Calculated properties

r²SCAN predicts that fcc silver (shear strain of +1.5% between the [001] and [110] directions) has a mean Fermi velocity of 14.67 10⁵ m/s, a Drude plasma energy (mean over directions) of 9.313 eV, a resistivity times mean free path, ρλ (mean over directions) of 8.561 10⁻¹⁶ Ω m² and a shear stress of 0.321 GPa. In the lab, unstrained Ag (Fm-3m) shows a plasma energy of 9.02 eV (Drude fit to optical data).
PBE0@PBE gives CuAu-ordered Ga2PAs ((001) plane strained biaxially by +2.25%) a calculated smallest direct gap of 2.221 eV. In experiments on GaP0.5As0.5 (alloy, F-43m), the smallest direct gap is 2.04 eV (polycrystal, 1e+17 carriers per cm³, 300 K, electroreflectance).
GGA-PBEsol predicts that tetragonal rutile tin dioxide ((001) plane strained biaxially by -1.6%) has a volume of 12.0 Å³/atom. Experimentally, unstrained SnO2 (P42/mnm) has a volume of 11.91 Å³/atom (diffraction).
GGA-PBE gives alpha-lithium oxide a shear modulus (Hill average) of 68.59 GPa, a Young's modulus (Hill average) of 160.7 GPa, an elastic constant C11 of 203.9 GPa, an elastic constant C12 of 20.18 GPa, an elastic constant C44 of 56.33 GPa and a Poisson's ratio (Hill average) of 0.171. As measured, it has a Young's modulus of 140 GPa (ceramic), a C11 of 216 GPa, a C12 of 25 GPa and a C44 of 59 GPa (300 K, inelastic neutron scattering).
AM05 gives alpha-titanium (P6_3/mmc) a resistivity times mean free path, ρλ (in the basal plane) of 12.44 10⁻¹⁶ Ω m² and a resistivity times mean free path, ρλ (along c) of 9.822 10⁻¹⁶ Ω m².
GGA-PBEsol predicts that CaF2-type cobalt disilicide has a lowest optical phonon at the zone centre (negative if imaginary) of 340.2 cm⁻¹, an electron-phonon coupling constant λ of 0.377 and an electrons' mean free path at 300 K of 10.82 nm.
GGA-PBEsol predicts that hexagonal nickel antimonide has a density of states within about 0.2 eV of the Fermi level of 0.503 states/eV per atom, a mean Fermi velocity of 6.212 10⁵ m/s, a shear modulus (Hill average) of 56.45 GPa, a Young's modulus (Hill average) of 147.8 GPa, an elastic constant C11 of 196.0 GPa and an elastic constant C12 of 105.4 GPa.
r²SCAN gives beryllium (P6_3/mmc) a density of states within about 0.4 eV of the Fermi level of 0.066 states/eV per atom.
PET-OMAD-S (machine-learned potential) predicts that pyrite-type osmium disulfide has a volume of 14.6 Å³/atom. In experiments on it, the volume is 14.79 Å³/atom (diffraction).
GGA-PBEsol gives hcp magnesium ((0001) plane strained biaxially by +1.5%) a volume of 23.1 Å³/atom. In experiments on unstrained Mg (P63/mmc), the volume is 23.24 Å³/atom (diffraction).
GGA-PBEsol gives Ga2InP3 (P3m1) a transverse speed of sound in a polycrystal of 3.147 km/s and an elastic Debye temperature of 372.7 K.
r²SCAN predicts that rhombohedral sodium azide (+3% strain along the [0001] axis, no transverse cell relaxation) has a mean electron mass of 1.50 m_e.